## Zn<sub>3</sub>CaSeTe<sub>3</sub> (R3m), ε<sub>biax</sub> = +0.8% in the (0001) plane
r²SCAN results
lowest ω<sub>opt</sub>(Γ) (< 0 if imaginary): 22.19 cm^-1
one-third of the trace of the high-frequency dielectric tensor: 6.552
zero-frequency electronic refractive index (directional average): 2.560

## Al<sub>2</sub>SrO<sub>4</sub> (C2), ε<sub>biax</sub> = -1.5% in the (010) plane
MGGAC results
theoretical minimum direct energy gap: 5.500 eV
observed: unstrained Al2SrO4 (P21): optical gap = 6.5 eV (onset of fundamental absorption in VUV spectra)

## GaVO4 (Cmcm)
PBEsol results
hole conductivity effective mass (directional harmonic mean): 1.758 m₀
Hill-averaged shear modulus G<sub>H</sub>: 57.89 GPa
Hill Young's modulus E<sub>H</sub>: 146.2 GPa
highest Γ-point phonon frequency of the simulation cell: 950.9 cm^-1
Hill-averaged Poisson ratio: 0.263
longitudinal sound velocity v<sub>l</sub> (polycrystalline): 6.373 km s⁻¹

## BaLi<sub>2</sub>S<sub>2</sub> (I4/mmm)
r2SCAN0 results
V/N: 20.1 Å³/atom

## Ir<sub>4</sub>ScY<sub>3</sub> (P4/mmm)
LDA results
DOS near E<sub>F</sub> (about ±0.2 eV): 0.344 states/eV per atom

## Mn<sub>2</sub>B (I4/mcm), ε<sub>biax</sub> = +1% in the (100) plane
PBEsol results
lowest ω<sub>opt</sub>(Γ) (< 0 if imaginary): 228.9 cm^-1

## Mo<sub>3</sub>TaCN (Imm2)
PET-OMAD-S (machine-learned potential) results
remark: without LO-TO splitting
highest Γ-point phonon frequency: 683 cm^-1

## HfSnO<sub>3</sub> (R3m)
PBEsol results
C<sub>13</sub>: 80.25 GPa
C<sub>33</sub>: 153.9 GPa
C<sub>44</sub>: 47.50 GPa
Hill-averaged Poisson ratio: 0.316
longitudinal sound velocity v<sub>l</sub> (polycrystalline): 4.989 km s⁻¹
transverse sound velocity v<sub>t</sub> of the polycrystalline aggregate: 2.589 km s⁻¹

## Nb<sub>3</sub>WC<sub>4</sub> (P-6m2)
BEEF-vdW results
V/N: 11.4 Å³/atom

## Al<sub>3</sub>Ti<sub>6</sub>CN<sub>2</sub> (C2/m), lattice parameters set to Hf<sub>6</sub>Al<sub>3</sub>CN<sub>2</sub> values
PBEsol+DMFT results
theoretical VBM–CBM gap: 0.00 eV

## ordered PbSe<sub>0.6</sub>Te<sub>0.4</sub> (Immm), at 1 GPa
r²SCAN results
lowest ω<sub>opt</sub>(Γ) (< 0 if imaginary): -31.64 cm^-1

## Sn<sub>2</sub>OH<sub>2</sub> (C2/m)
rVV10 results
V/N: 17.1 Å³/atom

## AlMn<sub>2</sub>B<sub>2</sub> MAB phase (Cmmm), +2% axial strain in the [100] direction
HSE06 results
theoretical VBM–CBM gap: 0.00 eV
observed: unstrained AlMn2B2 (Cmmm): band gap = 0 eV (metallic, no gap)

## ordered In<sub>0.5</sub>Ga<sub>0.5</sub>Sb (P-4m2)
r²SCAN results
heat of formation: -0.22 eV/atom

## Pd<sub>2</sub>PtZr (P4/mmm)
PBEsol results
incompressibility: 215 GPa

## YCoAl5 (P4/mmm), +2% uniaxial strain along [100]
HSE06 results
V/N: 17.2 Å³/atom